{"compound": "calcium tellurate", "space_group": "Pbcn, no. 60", "method": "r²SCAN", "volume [Å³/atom]": 14, "experiment": "CaTeO4 (Pna21): volume = 16.87 Å³/atom (293 K, diffraction)"}
{"compound": "1T-rhodium ditelluride", "space_group": "P-3m1, no. 164", "method": "optB86b-vdW", "volume [Å³/atom]": 24, "experiment": "RhTe2 (Pa-3): volume = 22.27 Å³/atom (diffraction)"}
{"compound": "Mg2IrAl", "space_group": "P63/mmc", "method": "r²SCAN", "volume [Å³/atom]": 17}
{"compound": "Zr6AlC4", "space_group": "Cmcm, no. 63", "method": "r²SCAN", "volume [Å³/atom]": 15}
{"compound": "double perovskite La2CuIrO6", "space_group": "P21/c, no. 14", "method": "r²SCAN", "volume [Å³/atom]": 13}
{"compound": "Ti2ON2", "space_group": "P1, no. 1", "method": "r²SCAN", "volume [Å³/atom]": 10}
{"compound": "Zn2TeSe", "space_group": "I-42d, no. 122", "method": "HSE", "volume [Å³/atom]": 26}
{"compound": "RbAs", "space_group": "P212121, no. 19", "method": "HSE", "volume [Å³/atom]": 35, "experiment": "volume = 34.27 Å³/atom (diffraction)"}